HfZrN2 in P-6m2, -1.5% uniaxial strain along [1-100] by PBEsol → unit-cell edge length a 3.110 Å, unit cell dimension c 5.428 Å, crystallographic density D_x 10.78 g cm⁻³, mean nearest-neighbour distance 2.235 Å, shortest N–neighbor distance in the first coordination shell 2.228 Å, longest N–neighbour distance in the first coordination sphere 2.278 Å
cubic V-Ru compound VRu in Pm-3m, with the lattice vectors of VFe by PBEsol → elastic stiffness constant C44 175.7 GPa, Poisson's ratio ν_H in the Hill approximation 0.368, longitudinal sound speed in the polycrystalline material 7.822 km/s, polycrystalline transverse sound velocity 3.579 km/s, Debye characteristic temperature from elastic data 533.1 K
tetragonal hafnium chromium antimonide Hf5CrSb9 in P4/n by PBE → largest atomic spin magnetic moment 3.180 Bohr magnetons
orthorhombic Cu-Mn-Sn compound Cu2MnSn in Ama2, under uniaxial strain of +1.5% in the [100] direction by PBEsol (remark: not the ground state) → density of states within about 0.2 eV of the Fermi energy 0.711 states/eV per atom, near-E_F spin polarization -32.80 %, largest atomic spin magnetic moment 2.729 Bohr magnetons, strain energy E_s 1.593 meV/atom, uniaxial stress (tension positive) 2.199 GPa [lab value: unstrained Cu2MnSn (Heusler, Fm-3m): ordered moment 4.1 μB (for Mn)]
In3GaO6 in R3, -1.2% biaxial strain in the (0001) plane by HSEsol → theoretical E_g 2.70 eV
2H-InAs by CHGNet 0.3.0 (machine-learned potential) → elastic stiffness constant C44 4.00 GPa, Poisson's ratio ν_H in the Hill approximation 0.426, hardness (Vickers, empirical estimate) 0.770 GPa, longitudinal sound speed in the polycrystalline material 2.728 km/s, polycrystalline transverse sound velocity 0.981 km/s, Debye characteristic temperature from elastic data 107.1 K [lab value: InAs (F-43m): Poisson's ratio 0.28 (polycrystal), Knoop hardness 4.22 GPa, longitudinal speed of sound 4.28 km/s, transverse speed of sound 2.35 km/s; InAs (sphalerite, F-43m): Debye temperature 249 K]
GeSi2C2Sn in P3m1 by SevenNet-0 (machine-learned potential) → E_form 0.40 eV/atom
monoclinic Al2Ga6NP7 in Pm, (100)-plane biaxial strain: +0.8% by HSE06@PBE → theoretical smallest valence-to-conduction band gap at the same k-point 1.451 eV
WGeSi in I4mm by PET-OMat-S (machine-learned potential) (remark: without LO-TO splitting) → highest Γ-point phonon frequency 349 cm^-1
cubic perovskite MgRbF3 by r2SCAN → static relative permittivity 5.8
orthorhombic ordered Ta0.5Nb0.5N in Amm2, under uniaxial strain of +1% in the [100] direction by r2SCAN → density of states within about 0.4 eV of the Fermi energy 0.155 states/eV per atom, strain energy E_s 1.796 meV/atom, uniaxial stress (tension positive) 6.145 GPa
rhombohedral Li-Au compound Li2Au in R3m by PBE → density of states within about 0.2 eV of the Fermi energy 0.348 states/eV per atom, ⟨v_F⟩ 8.367 10⁵ m/s
trigonal CdAs2O6 in P-31m, (0001)-plane biaxial strain: +3% by PBE → ⟨ε_∞⟩ 4.455, long-wavelength refractive index n_∞ averaged over polarisation directions 2.111
calcite-type InBO3 by PBEsol → electron band mass 0.43 mₑ
ZrHfO4 in P-4m2, +2.4% uniaxial strain along [110] by PBE → lowest optical phonon frequency at Γ (imaginary shown as negative) -34.19 cm^-1, ⟨ε_∞⟩ 5.275
hexagonal ordered MgCl1.5Br0.5 in P-6m2 by GW (G₀W₀@PBE) → theoretical E_g 5.63 eV
monoclinic AlGaO3 in C2/m, +3.6% shear, axes [001] and [010] by PBEsol → electron band mass 0.32 mₑ
trigonal ordered InSe0.875S0.125 in P3m1 by LDA (remark: doubtful: it includes the strain energy of another functional's geometry) → E_form -0.50 eV/atom
rhombohedral ordered Al1.5Ga0.5O3 in R-3 by MACE-MPA-0 (machine-learned potential) → E_form -2.87 eV/atom
trigonal titanium tantalum niobium carbide TiTaNbC3 in P3m1 by PBE → density of states within about 0.4 eV of the Fermi energy 0.330 states/eV per atom
orthorhombic Cd2PbSSe2 in Imm2 by PBE → E_form -0.53 eV/atom
bcc Rb by revPBE → volume per atom 99.3 Å³ per atom [lab value: volume 88.23 Å³/atom (77 K, diffraction)]
monoclinic ordered Si3.5Ge0.5C3 in Cm, under an applied pressure of 2 GPa by r2SCAN → volume per atom 11.8 Å³ per atom
orthorhombic ordered Si0.125Ge0.875 in Amm2 by GFN1-xTB (tight binding) → volume per atom 25.2 Å³ per atom
Pb2AlNbO6 in P4/mmm, +3% uniaxial strain along [110], other dimensions held by PET-MAD-S 1.6 (machine-learned potential) → strain energy E_s 10.24 meV/atom, uniaxial stress (tension positive) 8.706 GPa
monoclinic hafnium tungsten titanium silicide HfWTi2Si4 in Pm, (010)-plane biaxial strain: +1% by r2SCAN → unit-cell edge length a 5.057 Å, b lattice parameter 3.658 Å, unit cell dimension c 6.569 Å, crystallographic density D_x 7.795 g cm⁻³, mean nearest-neighbour distance 2.491 Å, shortest W–neighbor distance in the first coordination shell 2.568 Å
GaB2N2P in P3m1 by HSE06 → theoretical smallest valence-to-conduction band gap at the same k-point 2.237 eV
cinnabar-type HgSe by LDA → hole effective mass (harmonic mean over directions) 0.795 mₑ, isotropic shear modulus μ (Hill approximation) 19.15 GPa, aggregate Young's modulus Y (VRH) 50.18 GPa, elastic stiffness constant C11 63.86 GPa, elastic stiffness constant C12 24.86 GPa [lab value: HgSe (F-43m): shear modulus 14.8 GPa (isotropic average of measured elastic constants); HgSe (zinc blende, F-43m): hole mass 0.78 m_e]
MnP-type NiSi, under uniaxial strain of -1% in the [001] direction by PET-OMat-S (machine-learned potential) → strain energy E_s 0.250 meV/atom, uniaxial stress (tension positive) -0.703 GPa
beta-NaS, biaxially strained by +3% in the (0001) plane, cell otherwise fixed by GW (G₀W₀@PBEsol) → theoretical smallest valence-to-conduction band gap at the same k-point 2.902 eV
rhombohedral manganese bismuth sulfide MnBi2S4 in R-3m by LDA (VWN)+U → theoretical E_g 0.90 eV
tetragonal tin magnesium oxide Sn2MgO3 in P4/nmm by rev-vdW-DF2 → volume per atom 17.6 Å³ per atom